DFT results

1. hexagonal InMnO₃ [No. 194]: DFT (PBEsol) density of states N(E) averaged over approximately EF ± 0.2 eV 0.182 states/eV per atom, spin polarization near the Fermi level 22.00 %, max. atomic spin moment ms 3.509 Bohr magnetons [measured: InMnO3 (hexagonal manganite, P63cm): ordered moment = 3.25 μB (for Mn, 1.5 K, neutron powder diffraction)]